First-principles data

crystal, symmetry, expt., theory, formation energy [eV/atom]
Al4GaN5, "I-4, tetragonal", -, DFT-PBEsol, -1.28
NaIO3 (sodium iodate), "Pmn21, orthorhombic", "NaIO3 (Pnma): formation enthalpy = -481.8 kJ/mol (298.15 K, National Bureau of Standards evaluation of thermochemical measurements)", DFT-r2SCAN, -0.99
PdPt5Si3, "Amm2, orthorhombic", -, PET-OMat-S (machine-learned potential), -0.64
As3Be4Na, "P4/mmm, tetragonal", -, GAM, 0.30
As2Sc3Se, "Immm, orthorhombic", -, PET-OMAD-S (machine-learned potential), -1.58
Cd4HgSe5, "I-4, tetragonal", -, DFT-r2SCAN, -0.66
Sr4Mg4Si3Ge, Pm, -, DFT-HSE06, -0.47
O5Sc2Ti, "Cmc21, orthorhombic", -, DFT-r2SCAN, -3.56
Ga2TiZn, "P4/mmm, tetragonal", -, DFT-r2SCAN, -0.41
O5PTa, "P4/nmm, tetragonal", -, DFT-r2SCAN, -2.79
Cu3La2Pd, "Pmm2, orthorhombic", -, DFT-r2SCAN, -0.39
Hg4STe3, "C2/m, monoclinic", -, DFT-PBEsol, -0.05